CsHoZnTe3 (Cmcm): theory against experiment

Density
- calculated, r2SCAN+rVV10: 5.86 g/cm³
- calculated, r2SCAN meta-GGA: 5.64 g/cm³
- calculated, HSE06 hybrid DFT: 5.59 g/cm³
- calculated, GGA-PBE: 5.52 g/cm³
- expt.: 5.847 g/cm³ (orthorhombic, 153 K, calculated from X-ray cell)

Band gap
- calculated, r2SCAN+U, with Ho³⁺ and U = 5 eV, on the r2SCAN+rVV10 structure: 1.62 eV
- expt.: 2.12 eV (approximate value)

Volume
- calculated, revPBE+D3: 34.53 Å³/atom
- calculated, HSE06+D3: 33.44 Å³/atom
- calculated, DFT-LDA: 32.96 Å³/atom
- calculated, GGA-PBE: 37.39 Å³/atom
- calculated, vdW-DF2: 39.42 Å³/atom
- calculated, r2SCAN0: 36.41 Å³/atom
- calculated, optB88-vdW: 35.73 Å³/atom
- calculated, vdW-DF3-opt2: 34.91 Å³/atom
- calculated, PBE0: 36.85 Å³/atom
- calculated, r2SCAN+rVV10: 35.22 Å³/atom
- calculated, HSE06 hybrid DFT: 36.93 Å³/atom
- calculated, r2SCAN meta-GGA: 36.56 Å³/atom
- calculated, vdW-DF-cx: 34.67 Å³/atom
- calculated, GGA-PBEsol: 34.69 Å³/atom
- expt.: 35.31 Å³/atom (153 K, diffraction)